vacancy-ordered double perovskite PbRb2Cl6 was studied in GGA-PBE, where its average volume per atom equals 32.8 Å3/atom. Experiment gives it a volume of 29.46 Å³/atom (diffraction).